DFT results

Crystal & Symmetry & System & Theory & Remark & Result & measured \\
\hline
rhombohedral intermetallic BaCaPtAl & No. 160 & - & DFT-HSE06 & - & N(E) within ~0.2 eV of E$_F$ 0.777 states/eV per atom; ⟨v$_F$⟩ 4.243 10⁵ m/s & - \\
cubic barium thallium tantalum oxide Ba$_2$TlTaO$_6$ & No. 225 & uniaxial [001] strain of +1.6% & DFT (LDA) & - & theoretical band gap E$_g$ 2.5 eV & - \\
trigonal V$_3$Ti$_2$S$_4$Se$_6$ & No. 156 & same cell size and shape as Ti$_2$Sn$_3$S$_4$Se$_6$ & DFT-HSE06 & - & theoretical band gap E$_g$ 0.0 eV & - \\
orthorhombic intermetallic Ta$_3$W$_2$Ti & No. 35 & - & MACE-MPA-0 (machine-learned potential) & - & frequency of the lowest Γ-point optical mode (negative values denote imaginary frequencies) 16.83 cm-1 & - \\
orthorhombic cadmium mercury telluride CdHg$_3$Te$_4$ & No. 38 & - & DFT-PBEsol & - & density 6.961 g/cc; average distance from each atom to its closest neighbor 2.793 angstrom; lattice parameter along the a axis 4.605 angstrom; lattice parameter b 11.29 angstrom; c-axis length 11.24 angstrom; average distance d$_{avg}$ from Cd to the 4 nearest atoms 2.824 angstrom & - \\
tetragonal vanadium sulfide VS$_2$ & No. 136 & - & DFT-r2SCAN & without LO-TO splitting & highest optical phonon frequency at Γ 426 cm-1 & VS2 (P-3m1): highest zone-centre phonon 390 cm⁻¹ (powder, 5 K, far-infrared absorption in a CsI pellet) \\
arsenopyrite-type IrN$_2$ & - & uniaxial [100] strain of +0.75% & DFT-PBEsol & - & average volume per atom 9 Å^3/atom & - \\
trigonal MoW$_2$GeC$_4$ & No. 156 & ε$_{biax}$ = -0.5% in the (11-20) plane & PET-OMat-S (machine-learned potential) & without LO-TO splitting & highest optical phonon frequency at Γ 718 cm-1 & - \\
monoclinic lithium yttrium lutetium arsenide Li$_6$YLuAs$_4$ & No. 12 & ε$_{biax}$ = +2% in the (100) plane & PET-OMat-S (machine-learned potential) & without LO-TO splitting & highest optical phonon frequency at Γ 428 cm-1 & - \\
orthorhombic tantalum tungsten silicide TaW$_2$Si$_6$ & No. 21 & - & DFT-PBEsol & - & average volume per atom 14 Å^3/atom & - \\
MgCdZn & Imma & - & DFT-r2SCAN & - & average volume per atom 19 Å^3/atom & - \\
CdSc2ZrO & P4/mmm & - & mBEEF & - & average volume per atom 18 Å^3/atom & - \\